{"compound": "MnFeGe", "space_group": "Pmmn", "system": "under an applied pressure of 4 GPa", "method": "rev-vdW-DF2+SOC", "total magnetic moment per atom [μB per atom]": 1.61}
{"compound": "Zr4MoN4", "space_group": "I4/m", "method": "MS-PBEl", "volume per atom [Å³ per atom]": 12.8}
{"compound": "V2Mn2C3", "space_group": "C2/m", "method": "AM05", "DOS within ~0.2 eV of EF [states/eV per atom]": 0.760, "degree of spin polarisation around EF [%]": 16.15, "maximum site-projected spin moment [Bohr magnetons]": 1.944}
{"compound": "NbS", "space_group": "P-6m2", "system": "+0.75% uniaxial strain along [1-100]", "expt.": "unstrained NbS (P-6m2): volume 15.55 Å³/atom (diffraction)", "method": "SCAN+rVV10", "volume per atom [Å³ per atom]": 15.5}
{"compound": "Sr2Sc2O5", "space_group": "P4/mmm", "system": "-2% uniaxial strain along [100]", "method": "vdW-DF2", "volume per atom [Å³ per atom]": 15.4}
{"compound": "ordered Mg0.25Cd0.75S", "space_group": "P21/m", "method": "revTPSS", "remark": "doubtful: it includes the strain energy of another functional's geometry", "ΔHf [eV per atom]": -0.78}
{"compound": "CsGeBi", "space_group": "P63mc", "method": "PET-OMat-S (machine-learned potential)", "Hill shear modulus [GPa]": 9.13, "Hill Young's modulus EH [GPa]": 23.26, "elastic stiffness constant C11 [GPa]": 26.76, "elastic stiffness constant C12 [GPa]": 11.92, "elastic stiffness constant C13 [GPa]": 11.11, "elastic stiffness constant C33 [GPa]": 33.12}
{"compound": "PbB2Te4", "space_group": "I422", "method": "DFT-HSE06", "ΔHf [eV per atom]": 0.08}
{"compound": "Rb3K2CuAsP", "space_group": "R-3m", "system": "R-3m order with 0% unlike pairs", "method": "r2SCAN+D4+SOC", "remark": "doubtful: it includes the strain energy of another functional's geometry", "energy difference ΔE with respect to the R3m ordered configuration [meV/atom]": 0.830}
{"compound": "AuInSn4", "space_group": "I-4m2", "method": "DFT-PBEsol", "DOS within ~0.2 eV of EF [states/eV per atom]": 0.545}
{"compound": "Sn2Si4C5Ge", "space_group": "Pmm2", "method": "PET-OMat-S (machine-learned potential)", "Hill shear modulus [GPa]": 79.64, "Hill Young's modulus EH [GPa]": 200.3, "isotropic Poisson ratio (VRH)": 0.257, "hardness (Vickers, empirical estimate) [GPa]": 12.03, "vL (polycrystal) [km/s]": 7.067, "polycrystalline shear wave velocity [km/s]": 4.040}
{"compound": "Ca2ScBiSn2O9", "space_group": "Cmmm", "method": "MS2", "electron effective mass [m0]": 0.57}